Simulation summary

## PbCs2Br4 (C2/m, No. 12), (010) in-plane biaxial strain of +2%
PBEsol results
remark: without LO-TO splitting
maximum zone-center phonon frequency (no LO-TO splitting): 121 cm-1

## Mg2PtAl (P63/mmc)
SevenNet-0 (machine-learned potential) results
remark: without LO-TO splitting
maximum zone-center phonon frequency (no LO-TO splitting): 297 cm-1

## Cu3Mg2Sb (P-3m1, No. 164)
PBEsol results
remark: without LO-TO splitting
maximum zone-center phonon frequency (no LO-TO splitting): 265 cm-1

## HfRb2Cl2I4 (C2/m, No. 12), +1% strain along the [100] axis, no transverse cell relaxation
HSEsol results
remark: without LO-TO splitting
maximum zone-center phonon frequency (no LO-TO splitting): 297 cm-1

## NiNaO2 (P21/c, No. 14)
PET-OMat-S (machine-learned potential) results
remark: without LO-TO splitting
maximum zone-center phonon frequency (no LO-TO splitting): 550 cm-1

## RhCoLa (Imma, No. 74), in the unit cell of LaIrRh
PET-OMat-S (machine-learned potential) results
remark: without LO-TO splitting
maximum zone-center phonon frequency (no LO-TO splitting): 180 cm-1

## TiCr2 (Fd-3m), +2.25% shear strain between [001] and [110]
HSE12 results
remark: without LO-TO splitting
maximum zone-center phonon frequency (no LO-TO splitting): 410 cm-1

## CuNiRhSc (F-43m, No. 216)
HISS results
remark: without LO-TO splitting
maximum zone-center phonon frequency (no LO-TO splitting): 232 cm-1

## InZnTiHf (P4mm, No. 99), (001) in-plane biaxial strain of -1.2%
HSE06 results
remark: without LO-TO splitting
maximum zone-center phonon frequency (no LO-TO splitting): 217 cm-1

## Au5AgPt2 (I4/mmm, No. 139)
r2SCAN results
remark: without LO-TO splitting
maximum zone-center phonon frequency (no LO-TO splitting): 170 cm-1

## MgPt2In (Pmm2)
PBEsol results
remark: without LO-TO splitting
maximum zone-center phonon frequency (no LO-TO splitting): 256 cm-1

## Cu2ScLa (P4/mmm, No. 123), in the unit cell of LaScZn2
PET-OMat-S (machine-learned potential) results
remark: without LO-TO splitting
maximum zone-center phonon frequency (no LO-TO splitting): 161 cm-1

## CuCa2O3 (Immm, No. 71), -3% uniaxial deformation along [100]
PBEsol results
remark: without LO-TO splitting
maximum zone-center phonon frequency (no LO-TO splitting): 646 cm-1
expt.: unstrained CuCa2O3 (Immm): highest zone-centre phonon 670 cm⁻¹ (powder, FTIR transmission)

## TiHgCu2S4 (I-42m, No. 121)
PET-OMat-S (machine-learned potential) results
remark: without LO-TO splitting
maximum zone-center phonon frequency (no LO-TO splitting): 395 cm-1

## Mg3LiRbO4 (Cm, No. 8)
HSE06 results
remark: without LO-TO splitting
maximum zone-center phonon frequency (no LO-TO splitting): 634 cm-1

## GaSbSeTe2 (C2/m, No. 12)
rVV10 results
remark: without LO-TO splitting
maximum zone-center phonon frequency (no LO-TO splitting): 231 cm-1

## Ba2PdCu (R3m)
optPBE-vdW results
remark: without LO-TO splitting
maximum zone-center phonon frequency (no LO-TO splitting): 152 cm-1

## MgBa2O2Cl2 (C2/m, No. 12)
r2SCAN results
remark: without LO-TO splitting
maximum zone-center phonon frequency (no LO-TO splitting): 669 cm-1

## Na3TeF (Pm-3m, No. 221), -2.4% (001) biaxial strain, out-of-plane dimension fixed
HSE12+SOC results
remark: without LO-TO splitting
maximum zone-center phonon frequency (no LO-TO splitting): 279 cm-1

## IrLaAs (I41md, No. 109), +2% (100) biaxial strain, out-of-plane dimension fixed
r2SCAN results
remark: without LO-TO splitting
maximum zone-center phonon frequency (no LO-TO splitting): 219 cm-1

## ordered PbGeS0.5Te1.5 (R3m, No. 160), +3.6% (0001) biaxial strain, out-of-plane dimension fixed
PBEsol results
remark: without LO-TO splitting
maximum zone-center phonon frequency (no LO-TO splitting): 181 cm-1

## ordered Ta0.75Nb0.25Pd2 (C2/m, No. 12)
PET-OMat-S (machine-learned potential) results
remark: without LO-TO splitting
maximum zone-center phonon frequency (no LO-TO splitting): 206 cm-1

## Pt2NbS5Se (P3m1, No. 156)
r2SCAN+D3(BJ) results
remark: without LO-TO splitting
maximum zone-center phonon frequency (no LO-TO splitting): 366 cm-1

## MoTiSSe3 (P3m1, No. 156), +1.6% (0001) biaxial strain, out-of-plane dimension fixed
r2SCAN+D3(BJ) results
remark: without LO-TO splitting
maximum zone-center phonon frequency (no LO-TO splitting): 376 cm-1